First-principles data

* trigonal AuCuSn2 in #164: DFT (PBEsol) elastic-constant Debye temperature TD 217.2 K
* trigonal TiMo2 in #164: DFT (LDA) elastic-constant Debye temperature TD 395.7 K
* hexagonal MgB2: DFT (PBEsol) elastic-constant Debye temperature TD 1058 K [experimental value: Debye temperature 900 K (calorimetric, specific heat)]
* trigonal TaMoN in #156: DFT (PBEsol) elastic-constant Debye temperature TD 407.8 K
* cubic Cu3AgI4 in #215: DFT (PBE) elastic-constant Debye temperature TD 152.9 K
* tetragonal ordered Sc0.5Al0.5N in #115: DFT (PBEsol) elastic-constant Debye temperature TD 603.7 K
* hexagonal HfMoN2 in #187: DFT (PBEsol) elastic-constant Debye temperature TD 508.0 K
* tetragonal CaPbS2 in #123: DFT (PBEsol) elastic-constant Debye temperature TD 289.4 K
* tetragonal WCo2Al in #123: DFT (PBEsol) elastic-constant Debye temperature TD 516.0 K
* tetragonal WHfSi in #107: DFT (PBEsol) elastic-constant Debye temperature TD 324.0 K
* epsilon-TiH2 in I4/mmm: DFT (PBEsol) elastic-constant Debye temperature TD 450.3 K
* tetragonal ZrTaCN in #123: DFT (PBEsol) elastic-constant Debye temperature TD 619.1 K
* trigonal TiSi3C4 in #156: DFT (PBEsol) elastic-constant Debye temperature TD 774.1 K
* AgInSe2 in R-3m: DFT (PBEsol) elastic-constant Debye temperature TD 197.0 K [experimental value: AgInSe2 (chalcopyrite, I-42d): Debye temperature 138 K (single crystal)]
* rhombohedral B2PSb in #160: DFT (PBEsol) elastic-constant Debye temperature TD 629.9 K
* hexagonal NbAs in #187: DFT (PBEsol) elastic-constant Debye temperature TD 465.1 K [experimental value: NbAs (Weyl semimetal phase, I41md): Debye temperature 450 K (single crystal, calorimetric, thermal relaxation calorimetry)]
* WRuGe2 in Fm-3m: DFT (r2SCAN) elastic-constant Debye temperature TD 229.0 K
* tetragonal ordered Ga0.75Al0.25P in #115: DFT (PBEsol) elastic-constant Debye temperature TD 451.2 K
* trigonal Ag2CuTi in #156: DFT (PBEsol) elastic-constant Debye temperature TD 254.1 K
* NbMo3 in P4/mmm: DFT (r2SCAN) elastic-constant Debye temperature TD 437.9 K
* 9R Li in R-3m: PET-OMAD-S (machine-learned potential) elastic-constant Debye temperature TD 356.2 K [experimental value: Li (phase not stated): Debye temperature 344 K (mostly from low-temperature calorimetry)]
* tetragonal TiTaB2 in #123: DFT (PBEsol) elastic-constant Debye temperature TD 569.8 K
* wurtzite AlN in P63mc: DFT (PBEsol) elastic-constant Debye temperature TD 915.6 K [experimental value: Debye temperature 950 K (wurtzite, 0 K, calorimetric)]
* cubic NbRuSi in #216: DFT (r2SCAN) elastic-constant Debye temperature TD 362.6 K